DFT results

formula & space group & functional & formation enthalpy [eV atom⁻¹] & measured \\
\hline
Nd$_3$Tl & Pm$\bar{3}$m, #221 & DFT (PBE) & -0.2 & - \\
Rb2SnBr5Cl & I4mm & vdW-DF3-opt2 & -1.3 & - \\
RbGd$_2$F$_7$ & C2/m, #12 & DFT (PBE) & -3.7 & - \\
Ba2CoFeO6 & R-3m & r2SCAN+U & -2.1 & - \\
SbF$_3$ & P4/mbm, #127 & r2SCAN+D4 & -2.4 & SbF3 (Ama2): formation enthalpy = -217.2 kcal/mol (298 K) \\
CuReO$_4$ & I$\bar{4}$, #82 & DFT (r2SCAN) & -1.4 & - \\
CsCl-type CsH & - & DFT (r2SCAN) & -0.2 & CsH (NaCl type, Fm-3m): formation enthalpy = -11.92 kcal/mol \\
KLa$_2$Pt$_3$As$_3$ & P$\bar{6}$m2, #187 & DFT (r2SCAN) & -1.2 & - \\
Mn2O3 & Iba2 & r2SCAN+rVV10 & -2.1 & Mn2O3 (phase not stated): formation enthalpy = -959.8 kJ/mol (298 K) \\
rhombohedral LaOF & R$\bar{3}$m, #166 & r2SCAN+rVV10 & -4.2 & formation enthalpy = -1211 kJ/mol (powder, 298 K, oxide melt drop solution calorimetry) \\
monoclinic IrOsYB₂ & C2/c & DFT (r2SCAN) & -0.7 & - \\
NaOsO$_3$ & R$\bar{3}$, #148 & DFT (r2SCAN) & -1.4 & - \\
ordered GeTe$_{0.5}$Se$_{0.5}$ & R3m, #160 & r2SCAN+rVV10 & -0.1 & - \\
CaCoSi & P4/nmm, #129 & r2SCAN+rVV10 & -0.5 & - \\
BaSnTeO$_6$ & P312, #149 & DFT (r2SCAN) & -2.0 & - \\
Li2Mn3Te4 & I-42m & r2SCAN+rVV10 & -0.7 & - \\